PBEsol predicts that CuCoTi2 (P4mm) has a length of lattice vector a of 3.024 Å, a c-axis length of 5.811 Å, a ρ of 6.817 g/cc and an average nearest-neighbor distance of 2.517 Å.
PBE+U gives CoBiO2F2 (C2/c) a length of lattice vector a of 11.46 Å, a lattice parameter b of 5.226 Å, a c-axis length of 5.645 Å and a β (conventional cell) of 107.1 deg.
PBE gives In2FePrMg2 (P-62m) a length of lattice vector a of 10.31 Å and a c-axis length of 4.406 Å.
PBEsol gives H2TeO3 (P1) (pressurized to 5 GPa) (remark: doubtful) a length of lattice vector a of 4.134 Å, a lattice parameter b of 4.999 Å, a c-axis length of 5.691 Å, a minimum first-shell distance around H of 1.020 Å and a maximum distance from H to its first-shell neighbors of 1.096 Å.
PBE gives G-phase Al16Co7Hf6 a length of lattice vector a of 11.98 Å.
PBE+U predicts that NiCaP2O7 (P-1) has a length of lattice vector a of 6.469 Å, a lattice parameter b of 6.562 Å and a c-axis length of 6.711 Å. In the lab, NiCaP2O7 (P-1) shows a = 6.433, b = 6.536, c = 6.515 Å (diffraction, on the paper's own axes).
PBE predicts that SnGa (Imm2) ((001) plane strained biaxially by -1%) has a length of lattice vector a of 5.423 Å, a lattice parameter b of 16.51 Å, a c-axis length of 3.160 Å, a ρ of 6.636 g/cc, an average nearest-neighbor distance of 2.826 Å and a minimum first-shell distance around Ga of 2.711 Å.
PBEsol predicts that TiZrHf2O8 (Pm) ((001) plane strained biaxially by -3%) has a length of lattice vector a of 5.534 Å, a lattice parameter b of 3.294 Å, a c-axis length of 7.499 Å, a ρ of 8.004 g/cc, an average nearest-neighbor distance of 2.031 Å and a minimum first-shell distance around Hf of 2.048 Å.
PBEsol predicts that SnSi3 (P-4m2) has a length of lattice vector a of 4.025 Å, a c-axis length of 5.732 Å, a ρ of 3.629 g/cc, an average nearest-neighbor distance of 2.432 Å, a minimum first-shell distance around Si of 2.391 Å and a maximum distance from Si to its first-shell neighbors of 2.556 Å.
PBEsol gives Ni2YSi2 (I4/mmm) (+2% [001] uniaxial strain) a length of lattice vector a of 3.898 Å, a c-axis length of 9.631 Å, a ρ of 5.956 g/cc, an average nearest-neighbor distance of 2.430 Å, a minimum first-shell distance around Y of 3.013 Å and a maximum distance from Y to its first-shell neighbors of 3.098 Å. In experiments on unstrained Ni2YSi2 (I4/mmm), a = 3.963, c = 9.544 Å (powder X-ray diffraction).
PBEsol predicts that Al3Ga5P4As4 (R3m) ((10-10) plane strained biaxially by +1%) has a length of lattice vector a of 3.923 Å, a c-axis length of 77.80 Å, a ρ of 4.066 g/cc, an average nearest-neighbor distance of 2.403 Å, a minimum first-shell distance around As of 2.427 Å and a maximum distance from As to its first-shell neighbors of 2.474 Å.
LDA gives TiIn2CoO6 (P-6m2) a length of lattice vector a of 3.306 Å, a c-axis length of 11.76 Å, a ρ of 6.449 g/cc and an average nearest-neighbor distance of 1.944 Å.
PBE predicts that GaAlAsBi (Pmm2) (+2% [001] uniaxial strain) has a length of lattice vector a of 4.268 Å, a lattice parameter b of 4.281 Å, a c-axis length of 6.230 Å, a ρ of 5.553 g/cc, an average nearest-neighbor distance of 2.599 Å and a minimum first-shell distance around As of 2.546 Å.
PBE predicts that Nb5N6 (P63/mcm) has a length of lattice vector a of 5.225 Å, a c-axis length of 10.40 Å, a ρ of 7.407 g/cc and an average nearest-neighbor distance of 2.156 Å. Measurements on it find a = 5.193, c = 10.38 Å (diffraction).
PBE predicts that SnSi4Ge5 (I-4m2) has a length of lattice vector a of 4.039 Å, a c-axis length of 28.60 Å, a ρ of 4.229 g/cc and an average nearest-neighbor distance of 2.457 Å.
PBE gives beta-NaS (+1% [0001] uniaxial strain) a length of lattice vector a of 4.502 Å, a c-axis length of 10.38 Å, a ρ of 2.007 g/cc, an average nearest-neighbor distance of 2.541 Å, a minimum first-shell distance around S of 2.171 Å and a maximum distance from S to its first-shell neighbors of 2.171 Å. In experiments on unstrained NaS (β, Li2O2 type, P63/mmc), a = 4.494, c = 10.228 Å (X-ray diffraction) and the density is 2.05 g/cm³.